Computed values

GGA-PBEsol predicts that AgLuS$_2$ (space group R$\bar{3}$m) has a lowest zone-centre optic mode frequency (negative when imaginary) of 41.87 cm-1, a relative permittivity ε$_r$ (electronic contribution, averaged over directions) of 8.418, a polarization-averaged long-wavelength refractive index of 2.901 and an optical birefringence (extraordinary minus ordinary) of -0.172. LDA predicts that AgCu$_5$Sn$_2$ (space group Pmm2) has a N(E) within ~0.2 eV of E$_F$ of 0.249 states/eV per atom. PBE+D3(BJ) gives ordered MoSe$_{1.5}$Te$_{0.5}$ (space group P3m1) (uniaxial [0001] strain of -1.5%) (remark: doubtful) a relative permittivity ε$_r$ (electronic contribution, averaged over directions) of 16.09 and a polarization-averaged long-wavelength refractive index of 4.011. PET-OMat-S (machine-learned potential) predicts that WMoN2 (space group P-3m1) (+2% biaxial strain in the (0001) plane, other dimensions held) has a total energy per atom referenced to zero strain of 18.93 meV per atom and a direction-averaged in-plane stress σ$_{ip}$ (positive for tension) of 14.20 GPa. rSCAN predicts that hexagonal NbWSb2 (space group P-6m2, hexagonal) has a calculated E$_{gap}$ of 0.00 eV. LDA gives lacunar spinel Mo$_4$GaSe$_8$ (remark: doubtful: the smearing may have much effect on the result) a maximum site-projected spin moment of 0.000 μB. GGA-PBEsol gives LaYAl$_2$O$_6$ (space group I$\bar{4}$2m) (uniaxial [100] strain of -3.6%, laterally clamped) an average nearest-neighbor distance of 1.969 Å, a shortest Al–X distance (X in the first shell) of 1.857 Å and a longest Al bond length in the first coordination shell of 1.889 Å. GGA-PBEsol gives orthorhombic ZnSiN$_2$ (space group Pna2$_1$) (remark: doubtful) an orientationally averaged effective hole mass (harmonic average) of 1.188 m0. GGA-PBE predicts that YIn$_5$N$_6$ (space group C2/m) (constrained to the YSc$_5$N$_6$ lattice) has an average nearest-neighbor distance of 2.266 Å and a mean distance between the indium site and the 6 closest atoms of 2.289 Å. GGA-PBEsol predicts that a sheet of TiPtSe$_2$Te$_2$ (uniaxial strain ε$_{xx}$ = +1%, x ∥ shortest lattice vector) has a N(E) within ~0.2 eV of E$_F$ of 0.334 states/eV per atom, a total energy per atom referenced to zero strain of 0.392 meV per atom and an in-plane uniaxial stress (+ tensile, − compressive) of 0.451 N/m. GGA-PBEsol predicts that Fe$_3$Co$_2$Ni$_7$ (space group Pmm2) (ε$_{biax}$ = +2.4% in the (001) plane) has a N(E) within ~0.4 eV of E$_F$ of 0.853 states/eV per atom, a spin polarization ratio near the Fermi energy of -53.64 %, a maximum site-projected spin moment of 2.851 μB, a total energy per atom referenced to zero strain of 9.636 meV per atom and a direction-averaged in-plane stress σ$_{ip}$ (positive for tension) of 5.949 GPa. optB88-vdW predicts that ordered CdS$_{0.5}$Se$_{0.25}$Te$_{0.25}$ (space group P4mm) has a N(E) within ~0.2 eV of E$_F$ of 0.126 states/eV per atom, a Voigt–Reuss–Hill shear modulus of 18.04 GPa, a Young's modulus (Voigt–Reuss–Hill average) of 47.61 GPa and a polycrystalline Poisson's ratio ν (Hill average) of 0.320. PBE0@PBE gives NaLiNb2O6 (space group R3) a calculated E$_{gap}$ of 5.83 eV. GGA-PBE gives NaCl-type LaS a N(E) within ~0.2 eV of E$_F$ of 0.580 states/eV per atom and a mean Fermi velocity ⟨v$_F$⟩ of 6.880 10⁵ m/s. LDA gives NbRe$_3$ (space group Cmmm) a N(E) within ~0.2 eV of E$_F$ of 1.000 states/eV per atom and a mean Fermi velocity ⟨v$_F$⟩ of 5.099 10⁵ m/s. LDA gives LiPdSn$_2$ (space group Fm$\bar{3}$m) (remark: without LO-TO splitting) a highest-frequency Γ mode without LO–TO splitting of 265 cm-1. GW (G0W0 from PBE) predicts that ordered Mg$_{0.75}$Zn$_{0.25}$O (space group Cmmm) has a calculated direct band gap of 5.697 eV. GGA-PBEsol predicts that a sheet of CdI$_2$ has an electron affinity (EA) of 3.84 eV. PET-MAD-S 1.6 (machine-learned potential) gives Ta$_2$Nb$_2$WC$_5$ (space group R$\bar{3}$m) (ε$_{biax}$ = +2% in the (0001) plane) a mean atomic volume of 11.3 Å3/atom. LDA gives a sheet of ordered HfSnS$_{1.5}$Se$_{2.5}$ a calculated E$_{gap}$ of 0.78 eV. LDA predicts that Ge$_2$As$_2$Te$_5$ (space group P$\bar{3}$m1) (ε$_{biax}$ = -3% in the (0001) plane) (remark: doubtful: the gap is so narrow that the bands may be crossed or inverted) has a calculated direct band gap of 0.502 eV. r²SCAN gives ordered Ga$_{0.5}$Al$_{0.5}$Sb (space group C2/m) (ε$_{biax}$ = -1% in the (001) plane) a mean atomic volume of 23.0 Å3/atom. MACE-MPA-0 (machine-learned potential) gives BaCO$_3$ (space group R3m) a mean atomic volume of 16.1 Å3/atom. In the lab, BaCO3 (Pnma) shows a volume of 15.23 Å³/atom (298 K, diffraction). GW (G0W0 from LDA) gives zincblende AlAs (ε$_{biax}$ = -4.5% in the (110) plane, all other strains zero) a calculated E$_{gap}$ of 1.39 eV. As measured, unstrained AlAs (zinc blende, F-43m) has a band gap of 2.15 eV (300 K, indirect).